{"compound": "hexagonal ordered Hf₀.₅Zr₀.₅B₂", "space_group": "P6/mmm", "method": "r2SCAN+D3(BJ)-ATM", "DOS near EF (about ±0.2 eV) [states/eV per atom]": 0.099}
{"compound": "Ir2Ni", "space_group": "P-3m1", "method": "DFT (r2SCAN)", "DOS near EF (about ±0.2 eV) [states/eV per atom]": 1.195, "average band velocity magnitude at EF [10⁵ m/s]": 4.204}
{"compound": "CuCo4", "space_group": "I4/m", "method": "DFT-PBEsol", "remark": "doubtful", "DOS near EF (about ±0.2 eV) [states/eV per atom]": 0.925, "electron spin polarization in an energy window around EF [%]": -64.60}
{"compound": "hexagonal Ba1 Co2 Si1", "space_group": "P6₃/mmc", "method": "HSE12", "DOS near EF (about ±0.2 eV) [states/eV per atom]": 0.239, "electron spin polarization in an energy window around EF [%]": -9.72, "max. atomic spin moment ms [μB]": 1.980}
{"compound": "Zr2Pt3Pd3", "space_group": "Pmmm", "method": "DFT-PBEsol", "DOS near EF (about ±0.2 eV) [states/eV per atom]": 0.172}
{"compound": "hcp Ni", "space_group": "P63/mmc", "system": "-1.5% uniaxial strain along [0001]", "measured": "unstrained Ni (Fm-3m): ordered moment = 0.6 μB (for Ni, reduced to saturation at 0 K)", "method": "WC", "DOS near EF (about ±0.2 eV) [states/eV per atom]": 2.008, "average band velocity magnitude at EF [10⁵ m/s]": 2.096, "electron spin polarization in an energy window around EF [%]": -82.88, "max. atomic spin moment ms [μB]": 0.658}
{"compound": "tetragonal ordered Fe₃Si₀.₅Ge₀.₅", "space_group": "P4/mmm", "system": "FM state", "method": "DFT (r2SCAN)", "DOS near EF (about ±0.2 eV) [states/eV per atom]": 0.661, "electron spin polarization in an energy window around EF [%]": -35.63, "max. atomic spin moment ms [μB]": 2.652}
{"compound": "monoclinic Co2 Mg3 Sc2", "space_group": "C2/m", "system": "uniaxially strained by -0.8% along [001]", "method": "DFT (r2SCAN)", "DOS near EF (about ±0.2 eV) [states/eV per atom]": 0.595, "elastic strain energy [meV atom⁻¹]": 0.189, "applied uniaxial stress (σ > 0 for tension) [GPa]": -0.424}